When NpRu<sub>2</sub>Si<sub>2</sub> [I4/mmm, #139] is calculated with optB86b-vdW+SOC, the total magnetic moment per atom is 0.56 μ_B/atom.
When Sr2CoO3H [Immm] is calculated with PBEsol, the total magnetic moment per atom is 0.16 μ_B/atom.
We ran PBEsol+U on LaCrCl<sub>2</sub>F<sub>4</sub> [I4/mmm, #139] (magnetic moments reversed on every other (001) plane) and found that its total magnetic moment per atom is 0.00 μ_B/atom.
In the lab, unstrained UCoGa (P-62m) shows a saturation moment per atom of 0.1867 μB (1.8 K, spontaneous magnetisation along c). We ran optB88-vdW+SOC on UCoGa [P-62m, #189] ((0001) plane strained biaxially by +0.8%) and found that its total magnetic moment per atom is 0.32 μ_B/atom.